DFT results

## monoclinic ZrTiV2N4 (space group No. 10)
revPBE results
remark: doubtful
density of electronic states g(E) within roughly 0.2 eV on either side of the Fermi level: 0.537 states/eV per atom

## hexagonal YAgO2 (space group No. 187), P3m1 symmetry prior to optimization
DFT-PBE results
atomic volume: 16.3 Å³ per atom

## Ga7P4As3 (space group R3m)
PET-OMat-S (machine-learned potential) results
remark: without LO-TO splitting
top zone-centre optical mode: 361 cm-1

## rhombohedral ordered InP0.4As0.6 (space group No. 160)
r2SCAN+D3(BJ) results
calculated electronic band gap: 0.41 eV
observed: InP0.4As0.6 (alloy, F-43m): band gap = 0.79 eV (film, 77 K, photoluminescence)

## orthorhombic CoAuIn2 (space group No. 65), (100)-plane biaxial strain: +3%, cell clamped out of plane
DFT-PBE results
remark: doubtful
max. atomic spin moment ms: 1.448 μ_B

## orthorhombic TiMoSi2 (space group No. 25), (001)-plane biaxial strain: +1.5%, cell clamped out of plane
MACE-MPA-0 (machine-learned potential) results
remark: doubtful: it relaxed to a cell whose proportions differ from the given one's by over 8%
strain energy: 9.189 meV atom⁻¹
direction-averaged in-plane stress σip (positive for tension): 6.480 GPa

## orthorhombic Pb3CdSn2S6 (space group No. 65)
MACE-MPA-0 (machine-learned potential) results
atomic volume: 25.5 Å³ per atom

## trigonal Pb3Si3C4Ge2 (space group No. 156), ε_[1-100] = -3%, uniaxial
rev-vdW-DF2 results
atomic volume: 17.5 Å³ per atom

## trigonal Sn4C3Ge (space group No. 156), -1.2% biaxial strain parallel to (11-20)
DFT (LDA) results
atomic volume: 17.4 Å³ per atom

## hexagonal ordered Ge1.5Si1.5N4 (space group No. 174), +2% strain along [0001], no Poisson relaxation
HSE06@PBE results
calculated lowest direct bandgap: 4.193 eV

## trigonal ordered Ge0.5Si0.5C (space group No. 156)
GFN1-xTB (tight binding) results
calculated electronic band gap: 2.86 eV

## γ-TiAl (space group No. 123)
DFT-PBEsol results
density of electronic states g(E) within roughly 0.2 eV on either side of the Fermi level: 0.899 states/eV per atom